First-principles data

[DFT-PBEsol] triclinic Mo2Nb3Ni3Ru3W (P-1): V/N = 14 Å³/atom
[HSEsol] orthorhombic MoRh (Cmmm): V/N = 14 Å³/atom
[DFT-r2SCAN] Cd3Hg2Se5 (I-4m2), -2% uniaxial strain along [100]: V/N = 29 Å³/atom
[DFT-HSE06] tetragonal Ir5Ni (P4/mmm): V/N = 13 Å³/atom
[PET-OMAD-S (machine-learned potential)] hexagonal GaInO3: V/N = 12 Å³/atom; vs lab value: volume 11.42 Å³/atom (diffraction)
[MACE-MPA-0 (machine-learned potential)] YInS2 (R3m): V/N = 26 Å³/atom
[PET-MAD-S 1.6 (machine-learned potential)] tetragonal AgCsPo (P4/nmm): V/N = 38 Å³/atom
[r2SCAN+D3(BJ)] 2H-tin disulfide, external pressure of 4.5 GPa: V/N = 21 Å³/atom
[DFT-HSE06] rhombohedral ordered SnSe1.75S0.25 (R3m): V/N = 27 Å³/atom
[DFT-HSE06] monoclinic ordered Zn0.5Cd0.5Sb2 (Pc): V/N = 34 Å³/atom
[DFT-r2SCAN] tetragonal HfInZr (P4/nmm), under biaxial strain of -3.6% in the (110) plane: V/N = 22 Å³/atom
[DFT-PBEsol] inverse spinel magnesium orthotitanate (Imma): V/N = 11 Å³/atom